DFT results

Compound & Space group & Theory & Calculated energy gap [eV] & experiment \\
\hline
strontium germanate & P6₃/mmc, #194 & r²SCAN & 2.90 & SrGeO3 (cubic perovskite, Pm-3m): band gap 2.8 eV \\
LiCuSn & P63/mmc & GGA-PBE & 0.00 & - \\
LuZnSiAs & P4/nmm, #129 & r²SCAN & 0.00 & - \\
2H-lead iodide & - & DD-RSH-CAM with spin-orbit coupling & 2.57 & band gap 2.55 eV (a direct gap, at about 4 K, from the exciton series) \\